Simulation summary

orthorhombic Ni3Ru3TiW (Pmm2, no. 25) / PET-OMat-S (machine-learned potential) / atomic volume: 13 Å3/atom
cubic MnNiRhSi (F-43m, no. 216) / PBEsol / atomic volume: 12 Å3/atom
tetragonal AlCu (P4/mmm, no. 123), +2.25% biaxial strain in the (001) plane / MACE-MPA-0 (machine-learned potential) / atomic volume: 13 Å3/atom [measured: unstrained AlCu (C2/m): volume 14.03 Å³/atom (diffraction)]
tetragonal AuMn (P4/nmm, no. 129) / MACE-MPA-0 (machine-learned potential) (remark: not the ground state) / atomic volume: 17 Å3/atom
tetragonal Ga3Zr (I4/mmm, no. 139) / PBE / atomic volume: 18 Å3/atom [measured: volume 17.21 Å³/atom (diffraction)]
Ga3InN4 (P-43m) / PBE / atomic volume: 13 Å3/atom
monoclinic GeHfNb3Si3 (Pm, no. 6), +1% uniaxial strain along [010] / PET-MAD-S 1.6 (machine-learned potential) / atomic volume: 16 Å3/atom
rhombohedral AlN2Sc (R-3m, no. 166) / PET-OMAD-S (machine-learned potential) / atomic volume: 10 Å3/atom